| formula | space group | case | method | remark | result | experiment |
|---|---|---|---|---|---|---|
| B2NAs | #187 | - | LDA | - | ΔH_f 0.63 eV atom⁻¹ | - |
| ordered Al0.75In0.25N | #221 | under 3 GPa | LDA | without LO-TO splitting | highest phonon wavenumber at q = 0 (without LO–TO splitting) 767 cm⁻¹ | - |
| Hf3Si3N8 | #174 | - | r²SCAN | - | electron effective mass m* 0.44 m0 | - |
| rock-salt InN | Fm-3m | - | WC | - | V/N 12.5 Å³/atom | InN (P63mc): volume 15.39 Å³/atom (diffraction) |
| Sn2CSiO8 | #5 | - | PBEsol+D3(BJ) | doubtful | m_h* (harmonic average over directions) 5.971 m0 | - |
| CrSe2O6 | P21/c | - | GGA-PBE | - | V/N 15.1 Å³/atom | - |
| K2HCl | #127 | - | GGA-PBEsol | doubtful: it includes the strain energy of another functional's geometry | ΔH_f -1.03 eV atom⁻¹ | - |
| Cs3MgFe2F9 | #194 | - | r²SCAN | - | net spin moment 0.00 Bohr magnetons per atom | - |
| fcc palladium | - | - | revTPSS | - | density of states within about 0.2 eV of the Fermi energy 2.080 states/eV per atom; average electron speed at the Fermi level 2.963 10⁵ m/s | - |
| YAl2N3 | #63 | - | MACE-MPA-0 (machine-learned potential) | - | ΔH_f -1.09 eV atom⁻¹ | - |
| CoCu | #187 | - | GGA-PBEsol | - | V/N 10.9 Å³/atom | - |
| Zr3GeO8 | I-42m | +1.6% biaxial strain in the (001) plane | LDA | - | E(ε) − E(0) 8.700 meV/atom; mean in-plane stress σ_∥ (positive = tensile) 8.094 GPa | - |
| VNb | #11 | - | vdW-DF | - | V/N 16.4 Å³/atom | - |
| ordered Zr0.75Ti0.25O2 | #38 | under 12 GPa | LDA | - | calculated band gap 2.71 eV | - |
| TiGePTe2 | - | sheet, +1% biaxial strain in its plane | r²SCAN | doubtful | workfunction 5.06 eV | - |
| SnSi3O8 | R3m | - | SevenNet-0 (machine-learned potential) | - | softest optical mode frequency at q = 0 (negative if unstable) -197.3 cm⁻¹ | - |
| KLaZr2O6 | #123 | - | LDA | - | electron effective mass m* 0.57 m0 | - |
| TiCoSi | #62 | - | GGA-PBE | - | V/N 13.1 Å³/atom | - |
| cubic BZO | #221 | - | r²SCAN | - | electron effective mass m* 0.51 m0 | - |
| TaSiC2 | #156 | -1.2% isotropic strain within the (0001) plane | GGA-PBEsol | - | lattice strain perpendicular to the (0001) planes 0.665 % | - |
| ordered Al0.125In0.125Ga0.75Sb | #216 | under 2 GPa | r²SCAN | - | V/N 28.7 Å³/atom | - |
| Ti3SiO8 | #10 | - | PET-MAD-S 1.6+D3(BJ) (machine-learned potential) | - | V/N 9.7 Å³/atom | - |
| ordered Ga0.5Al0.5N | #156 | -1.5% strain along [1-100], no Poisson relaxation | GGA-PBEsol | - | average nearest-neighbour interatomic distance 1.899 Å; shortest Ga–X distance (X in the first shell) 1.921 Å; longest Ga–X distance (X = first-shell neighbor) 1.953 Å | - |
| Sc5In3N8 | Pmm2 | +2.4% uniaxial strain along [010], other dimensions held | r²SCAN | doubtful | m_h* (harmonic average over directions) 0.621 m0 | - |